Computed values

At the r2SCAN+rVV10 level, Cu2HgSiSeS3 (space group Pmn21, orthorhombic) shows a bulk modulus K of 80 GPa.
At the hybrid DFT (HSE06) level, inverse trirutile Cr2WO6 shows a maximum local moment m_max of 2.43 μB, a saturation magnetic polarisation Js of 0.00 T and an energy gain of the FM state over the most stable alternative spin configuration of -15 meV per magnetic atom. In the lab, it shows an ordered moment of 2.14 μB (for Cr, 4.2 K).
According to r2SCAN+rVV10, YIn3S6 (space group P21/m, monoclinic) has a density of 4.84 g/cm³, an energy relative to competing phases of 19 meV per atom and an atomization energy per atom of 4.24 eV atom⁻¹. In experiments on YIn3S6 (orthorhombic, Pbam), the density is 4.38 g/cm³ (directly measured density).
According to r2SCAN+rVV10, V2Se (space group P4/nmm) (remark: the magnetic order is undecided) has a magnetic moment per atom of 0.00 μ_B/atom.
At the DFT (r2SCAN) level, CeNb2N4 (space group Pnma) shows a V/N of 12.1 Å³ per atom.
At the the study of a defect (r2SCAN, against HSE06's band edges, with one trapped carrier's self-interaction removed) level, a N_Se center in MgBeSe2 (space group I-42d, tetragonal) shows a defect formation energy (DFE) with EF at the center of the band gap, under defect-favoring growth conditions of 1.75 eV.
At the the study of a defect (r2SCAN, against HSE06's band edges) level, a F_i center in ZnIn2SnSb4 (space group I-42m, tetragonal) shows a defect formation energy (DFE) with EF at the center of the band gap, under defect-favoring growth conditions of 1.09 eV and a ΔEf of the interstitial (EF at mid-gap, μ of the pure element) of -2.59 eV.
At the DFT (r2SCAN) level, La3Ru2Sn3(100) surface (space group C2/m, monoclinic) shows a N2 adsorption energy ΔE_ads in the molecular state from r2SCAN of -0.41 eV.
According to hybrid DFT (HSE06), palladium selenate (PdSeO4) (space group C2/c, monoclinic) has a calculated bandgap of 3.26 eV.
According to DFT (r2SCAN), a Va_Zn^{0} center in wurtzite-derived zinc silicon nitride has a vacancy-induced change in total magnetic moment of 2 μB.
At the DFT (r2SCAN) level, the (111) surface of strontium nitrate (Sr(NO3)2) (space group Pa-3, cubic) shows an ionization potential (IP) of 7.96 eV.
At the DFT (r2SCAN) level, Na4AlHfSi2O8(PO4) (space group Cc, monoclinic) shows an electronic dielectric permittivity εel (r2SCAN meta-GGA) of 2.69.
According to DFT (r2SCAN), the (112) surface of Al2AsP (space group P-4m2) has an ionization potential (IP) of 5.76 eV.
According to DFT (r2SCAN), Hf3AlN (space group Cmcm) has a V/N of 16.6 Å³ per atom.
According to DFT (r2SCAN), Y4Pd12P (space group Im-3m, cubic) has an E_form of -0.93 eV atom⁻¹.
At the DFT (r2SCAN) level, a Si_i center in MgZr4N5 (space group I4/m, tetragonal) shows a change in total magnetization of the cell upon insertion of one Si atom of 0.00 μB.
According to r2SCAN+U, wolframite-type nickel molybdate (space group P2/c, monoclinic) (element: Li) has a gravimetric capacity when filled with Li of 119 mAh/g.
At the DFT (r2SCAN) level, HfZrCN (space group R3m, rhombohedral) shows a density of 9.97 g/cm³, an energy relative to competing phases of 8 meV per atom, an atomization energy per atom of 7.68 eV atom⁻¹ and a total density of states (TDOS) at EF of 0.23 per eV per atom.
According to r2SCAN+U+rVV10, Ca2Fe7O11 (space group C2/m, monoclinic) has a V/N of 10.6 Å³ per atom.
At the DFT (r2SCAN) level, RbAl2Ge2 (space group I4/mmm, tetragonal) shows a density of 3.70 g/cm³, an energy relative to competing phases of -31 meV per atom, an atomization energy per atom of 3.31 eV atom⁻¹ and a total density of states (TDOS) at EF of 0.33 per eV per atom.
According to DFT (r2SCAN), Fe2Co3Ge(10-12) surface (space group P-3m1, trigonal) has a work function φ of 4.79 eV.
According to DFT (r2SCAN), pyrochlore yttrium dititanate (space group Fd-3m, cubic) has a density of 4.98 g/cm³, an energy relative to competing phases of 8 meV per atom and an atomization energy per atom of 7.04 eV atom⁻¹. In experiments on Y2Ti2O7 (Fd-3m), the density is 5030 kg/m³, or 5.03 g/cm³.
According to the study of a defect (r2SCAN, against HSE06's band edges), interstitial Co in Y3Si6N11 (space group P4bm) has a defect formation energy (DFE) with EF at the center of the band gap, under defect-favoring growth conditions of 1.91 eV and a ΔEf of the interstitial (EF at mid-gap, μ of the pure element) of 1.91 eV.
According to hybrid DFT (HSE06), zinc antimonate (ZnSb2O6) (space group P42/mnm, tetragonal) has a calculated min. direct gap of 2.85 eV, a density of 6.62 g/cm³ and an energy relative to competing phases of -117 meV per atom. When it is measured, the band gap is 3.31 eV (single crystal, 295 K, UV-vis absorption edge) and the density is 6.635 g/cm³ (ordoñezite).
According to DFT (r2SCAN), Na7Sr8CaMn8H48 (space group F222) (remark: the magnetic order is undecided) has a magnetic moment per atom of 0.21 μ_B/atom.
According to r2SCAN+rVV10, Tl9SbTe6 (space group I4, tetragonal) has a calculated bandgap of 0.67 eV.
According to DFT (r2SCAN), ErRh3Zn2 (space group P-3m1, trigonal) (remark: 4f levels left out) has a calculated bandgap of 0.00 eV.
At the HSE06+D3 level, Ta3TeI6Br (space group P3m1, trigonal) shows a calculated bandgap of 1.11 eV.
According to a hydrogen-like model (on r2SCAN+rVV10's band mass), a Bi_Te center in ordered Sn0.5Ge0.5Te (space group Pm, monoclinic) (remark: a hydrogen-like estimate) has an acceptor CTL w.r.t. VBM of 0.00 eV and a depth of the deepest CTL from the closest band edge of 0.00 eV.
According to r2SCAN+rVV10, Ca2HfO4 (space group Pbca, orthorhombic) has an average surface energy of the equilibrium crystal shape of 1.342 J m-2, a proportion of the equilibrium particle surface occupied by the dominant facet type of 28 %, a Wulff shape flatness of 1.04, a particle elongation (Gibbs–Wulff construction) of 1.08, an equilibrium morphology sphericity of 0.91 and an E_f of a 5 nm nanoparticle of -3.393 eV atom⁻¹.
At the r2SCAN+U level, Li4Ni3Ti3Sb2O16 (space group P1) (elements: metals) shows a lowest E_f (antisite pair) of -0.04 eV.
At the DFT (r2SCAN) level, Ti4ZnAl11 (space group P4mm, tetragonal) shows a G-modulus of 91 GPa and a Young's modulus (Y) of 217 GPa.